DFT results

As measured, S3Zr (P21/m) has a smallest direct gap of 2.57 eV (ZrSe3 type, single crystal, E perpendicular to b, optical absorption) and a hole mass of 0.87 m_e (along b, nano-ARPES).
Task: estimate the HSE06+D3 result for S₃Zr [P2₁/m].
Answer: calculated E_g^dir 2.038 eV and hole effective mass (harmonic mean over directions) 0.709 m_0

Q: What does DFT-PBEsol give for CaNb₂O₈Ti [I4̄m2] (on the lattice of CaZrNb2O8)?
A: The strong optical absorption onset E_onset at 10 μm⁻¹ is 2.598 eV, the reflectance R at λ = 589 nm is 21.79 %, the optical constant n at 589 nm is 2.751, the extinction coefficient at 589 nm is 0.026, the optical constant n at 193 nm is 2.170 and the extinction coefficient at 193 nm is 1.456.

Q: What does PET-OMat-S (machine-learned potential) give for Bi₂Hf [Pnma]?
A: The atomic volume is 27 Å^3/atom.

Task: estimate the optB88-vdW result for Sn7Ge4Si [P3m1].
Answer: density of states within about 0.4 eV of the Fermi energy 0.129 states/eV per atom

Q: What does DFT-r2SCAN give for Al₄Ga₃InN₂P₆ [Cm]?
A: The calculated bandgap energy is 0.0 eV.

Q: What does WC give for CoCuS₂Y₄ [Amm2] (-3% biaxial strain in the (001) plane)?
A: The atomic volume is 20 Å^3/atom.

Task: estimate the DFT-PBEsol result for Fe₃MnNiPt [Pm].
Answer: total magnetic moment per atom 1.5 Bohr magnetons per atom

Task: estimate the DFT-r2SCAN result for GeO₈Si₂Zr [P3].
Answer: calculated bandgap energy 5.3 eV